Q: What does PBEsol give for In3CuAl3Ge2 (P-62m)?
A: The volume is 19.0 Å³ per atom.

Task: estimate the PBEsol+D3(BJ) result for orthorhombic Cl1 I2 Li3 (Imm2, No. 44).
Answer: bulk modulus 18 GPa

Task: estimate the PBEsol result for PbCd3S3Te (R3m).
Answer: formation energy -0.45 eV per atom

Task: estimate the PET-OMat-S (machine-learned potential) result for TiAg (R-3m).
Answer: volume 17.3 Å³ per atom
In experiments on TiAg (P4/mmm), the volume is 17.17 Å³/atom (diffraction).

Task: estimate the r2SCAN result for orthorhombic intermetallic FePt2Mn (Pmmm, No. 47) (remark: not the ground state).
Answer: calculated band gap 0.00 eV

Task: estimate the HSE12s result for RbAgC2 (P42/mmc) (on the lattice of CsAgC2).
Answer: onset of strong absorption (10 per μm) 4.132 eV, reflectance at 589 nm 7.938 %, refractive index at 589 nm 1.784, extinction coefficient at 589 nm 0.000, refractive index at 193 nm 1.393 and extinction coefficient at 193 nm 0.670

Q: What does r2SCAN+D4 give for orthorhombic C1 Te2 (Cmce, No. 64) (pressure: 4 GPa)?
A: The density of states within about 0.2 eV of the Fermi level is 0.127 states/eV per atom.

Task: estimate the mBJ result for In3AlP3Sb (Pm).
Answer: calculated smallest direct gap 0.534 eV

Task: estimate the PBEsol result for rhombohedral indium vanadium oxide In3VO7 (R3m, No. 160) ((0001) plane strained biaxially by +1%).
Answer: energy relative to the unstrained cell 0.565 meV/atom and mean in-plane stress, positive in tension 0.735 GPa

Q: What does r2SCAN give for Sn3Ge7Si2 (Cm)?
A: The shortest distance from Ge to its first shell of neighbours is 2.400 Å and the longest distance from Ge to its first shell of neighbours is 2.658 Å.

Task: estimate the HSE06 result for rhombohedral intermetallic Cs3K2AuBi2 (R-3m, No. 166).
Answer: calculated band gap 0.98 eV

Q: What does GAM give for cubic intermetallic NbPt (Pm-3m, No. 221)?
A: The density of states within about 0.2 eV of the Fermi level is 1.598 states/eV per atom and the mean Fermi velocity is 3.773 10⁵ m/s.

Task: estimate the HSE06 result for NiCu5 (Cmmm).
Answer: volume 11.7 Å³ per atom

Task: estimate the PBEsol result for monoclinic Au3 Bi1 In1 Sb1 (P2_1/m, No. 11).
Answer: volume 22.5 Å³ per atom

Task: estimate the RS-DDH result for triclinic C22H12S4 (P-1, No. 2) (pressure: 2 GPa).
Answer: calculated smallest direct gap 2.733 eV

Task: estimate the r2SCAN result for cubic sodium scandium ruthenium hydride NaScRuH6 (F-43m, No. 216).
Answer: volume 8.5 Å³ per atom

Q: What does LDA give for TaCo2 (Fd-3m)?
A: The density of states within about 0.2 eV of the Fermi level is 1.490 states/eV per atom, the spin polarisation near the Fermi level is -2.52 % and the largest spin moment on one atom is 0.066 μB.

Task: estimate the PBEsol result for triclinic Br5 Ga2 I1 K2 (P1, No. 1).
Answer: density 3.774 g/cm³, mean distance to the nearest neighbour 2.723 Å, lattice constant a 7.357 Å, lattice constant b 7.487 Å, lattice constant c 7.582 Å and mean distance from the Ga site to its 6 nearest neighbours 2.831 Å

Task: estimate the PBEsol result for rhombohedral Cs1 I1 S3 (R3m, No. 160).
Answer: hole mass (harmonic mean over directions) 2.091 m_e

Task: estimate the PET-OMAD-S (machine-learned potential) result for orthorhombic strontium indium selenide Sr2In2Se5 (Ima2, No. 46).
Answer: formation energy -1.14 eV per atom

Q: What does AM05 give for monoclinic ordered Ga0.5Al0.5N (Cm, No. 8) (ε_biax = +1.5% in the (100) plane, all other strains zero)?
A: The calculated smallest direct gap is 2.722 eV.

Task: estimate the SevenNet-l3i5 (machine-learned potential) result for tetragonal ytterbium palladium gold antimonide Yb2PdAuSb2 (P-4m2, No. 115).
Answer: shear modulus (Hill average) 21.30 GPa, Young's modulus (Hill average) 58.04 GPa, elastic constant C11 103.8 GPa, elastic constant C12 52.18 GPa, elastic constant C13 55.64 GPa and elastic constant C33 98.44 GPa

Task: estimate the HSE06 result for triclinic intermetallic Pt2Ni2AgRu3 (P1, No. 1).
Answer: calculated band gap 0.00 eV

Task: estimate the r2SCAN+D3(BJ) result for Pt3Se4Te2 (Cm) (at 1.5 GPa).
Answer: longest distance from Pt to its first shell of neighbours 2.640 Å and change in volume -3.055 %